DFT results

r2SCAN+rVV10 gives CsInCl3 (space group #87) an a-axis lattice constant of 16.860 Å and a cell length c of 10.983 Å. HSE06+D3 gives orthorhombic Al2W3O12 (remark: D3 may have made this false) an a-axis lattice constant of 12.472 Å, a b-axis lattice constant of 9.019 Å and a cell length c of 9.097 Å. r2SCANh predicts that PrB6 (space group #221) has an a-axis lattice constant of 4.137 Å. Experiment gives it a = 4.121 Å (CaB6 type). vdW-DF2 predicts that CaTaO2N (space group Pmc21) has an a-axis lattice constant of 7.952 Å, a b-axis lattice constant of 5.661 Å and a cell length c of 5.806 Å. rVV10 predicts that ScCo2 (space group Fd-3m) has an a-axis lattice constant of 6.909 Å. Experiment gives it a = 6.928 Å (MgCu2 type). PBE0 gives Fe4O5 (space group #63) an a-axis lattice constant of 2.863 Å, a b-axis lattice constant of 9.851 Å and a cell length c of 12.615 Å. Measurements on it find a = 2.893, b = 9.807, c = 12.583 Å (X-ray powder diffraction, on the paper's own axes). PBE+D3 predicts that Cs2CdGe3S8 (space group P212121) has an a-axis lattice constant of 7.433 Å, a b-axis lattice constant of 12.380 Å and a cell length c of 17.122 Å. In the lab, it shows a = 7.419, b = 12.51, c = 17.084 Å (293 K, diffraction, on the paper's own axes). r2SCAN+D4 gives B2 YIr (space group Pm-3m) an a-axis lattice constant of 3.406 Å. Experiment gives it a = 3.4 Å (diffraction).